DFT results

HSE06 hybrid DFT predicts that 2H-LiNbS2 ([11-20] axis strained uniaxially by -3.6%) has a theoretical smallest direct gap of 2.172 eV. DFT (PBEsol) predicts that hydrophilite (calcium chloride) ((100) in-plane biaxial strain of -2%) has a theoretical smallest direct gap of 5.329 eV. In experiments on unstrained CaCl2 (Pnnm), the band gap is 10.5 eV (single crystal, XPS and quantum yield). vdW-DF-C09 predicts that orthorhombic La2TiO5 ((010) in-plane biaxial strain of -2%) has a theoretical smallest direct gap of 3.618 eV. HSE06@PBE gives Rb2PbSnBr6 (P4/mmm) (at the lattice parameters of Rb2PbSnI6) a theoretical smallest direct gap of 2.308 eV. PBE0@PBE gives K2SbNbO6 (Pmm2) ((100) in-plane biaxial strain of -1%) a theoretical smallest direct gap of 3.969 eV. GW (G0W0 from PBEsol) predicts that ordered InSe0.5S0.5 (P3m1) has a theoretical smallest direct gap of 1.018 eV. DFT (PBE) predicts that Pb2SnTiO6 (I4mm) has a theoretical smallest direct gap of 2.194 eV. PBE0@PBE gives InAlN2 (P3m1) (-4.5% uniaxial strain along [0001], other dimensions held) a theoretical smallest direct gap of 3.081 eV. When Al0.5In0.5N (alloy, wurtzite, P63mc) is measured, the optical gap is 2.56 eV (film, sputtered on sapphire, degenerate n-type 10^20-10^21 cm-3, Burstein-Moss shifted). DFT (PBEsol) gives Sn2GeSeTe2 (P21/m) a theoretical smallest direct gap of 0.194 eV. HSE06 hybrid DFT gives ordered MgS0.5Se0.5 (P-4m2) a theoretical smallest direct gap of 3.745 eV. GLLB-SC gives CuAlI3Br (Cm) (at a pressure of 1.5 GPa) a theoretical smallest direct gap of 1.991 eV. HSE06@PBE gives AlBAs2 (I212121) (-1% uniaxial strain along [001]) a theoretical smallest direct gap of 1.449 eV. DFT (PBE) predicts that ordered In0.2Al0.8P0.6As0.4 (R3m) has a theoretical smallest direct gap of 1.672 eV. vdW-DF-C09 predicts that Zn5STe4 (R3m) has a theoretical smallest direct gap of 0.682 eV. GW (G0W0 from PBE) gives ZrO2 (P42/nmc) a theoretical smallest direct gap of 5.635 eV. As measured, ZrO2 (tetragonal, P42/nmc) has a smallest direct gap of 5.87 eV (film, nanostructure, 5 nm layers in Al2O3 nanolaminate, Al2O3 absorption subtracted, optical transmission and reflection). PBE+D3 gives Sn5ZnO6 (Pmm2) ([010] axis strained uniaxially by -2%) (remark: doubtful: the gap is so narrow that the bands may be crossed or inverted) a theoretical smallest direct gap of 1.414 eV. HSE06 hybrid DFT gives GeSiO4 (Cmmm) (on the lattice of SnSiO4) a theoretical smallest direct gap of 2.716 eV. HSE06 hybrid DFT gives tin(IV) chloride (P2/c) a theoretical smallest direct gap of 3.642 eV. GW (G0W0 from LDA) gives CsCl-type potassium iodide ((110) in-plane biaxial strain of +1.6%) a theoretical smallest direct gap of 5.529 eV. In the lab, unstrained KI (rocksalt, Fm-3m) shows a band gap of 6.0 eV. DFT-LDA gives SiO2 (P6222) a theoretical smallest direct gap of 5.710 eV. In experiments on SiO2 (P42/mnm), the optical gap is 8.75 eV (single crystal, 290 K, optical absorption threshold). GFN1-xTB (tight binding) predicts that 2H-WSSe has a theoretical smallest direct gap of 2.075 eV. As measured, WSSe (alloy, P63/mmc) has an optical gap of 1.77 eV (1 layer, micro-photoluminescence peak). HSE06@PBE predicts that Cd2HgTe3 (I-4m2) has a theoretical smallest direct gap of 0.888 eV. HSE06@PBE gives ordered ZrGe0.5Si0.5O4 (I-4) ((110) in-plane biaxial strain of -1.5%) a theoretical smallest direct gap of 6.197 eV. HSE06 hybrid DFT gives PbCdSSe (P63mc) a theoretical smallest direct gap of 1.952 eV. optB88-vdW gives ordered AlP0.4As0.6 (R3m) a theoretical smallest direct gap of 2.130 eV. GW (G0W0 from PBE) predicts that GeSi3 (R3m) has a theoretical smallest direct gap of 1.814 eV. HSE06@PBE gives In3Al3PAs5 (P3m1) ((0001) in-plane biaxial strain of -3%) a theoretical smallest direct gap of 1.289 eV. HSE06@PBE gives GeSi11 (Cm) ((001) in-plane biaxial strain of +1.2%) a theoretical smallest direct gap of 1.502 eV. HSE06 hybrid DFT gives magnesium arsenide (Pn-3m) a theoretical smallest direct gap of 1.399 eV. In experiments on Mg3As2 (cubic, Ia-3), the band gap is 2.6 eV. PBE0@PBE predicts that ordered Zr0.75Hf0.25O2 (I-42m) has a theoretical smallest direct gap of 6.927 eV. DFT (PBEsol) gives CdZn2Te3 (Cm) (Cm order with 50% unlike pairs) a theoretical smallest direct gap of 0.791 eV. WC gives rutile TiO2 (P42/mnm) (+1.5% uniaxial strain along [001]) a theoretical smallest direct gap of 1.758 eV. In experiments on unstrained TiO2 (rutile, P42/mnm), the smallest direct gap is 3.2 eV.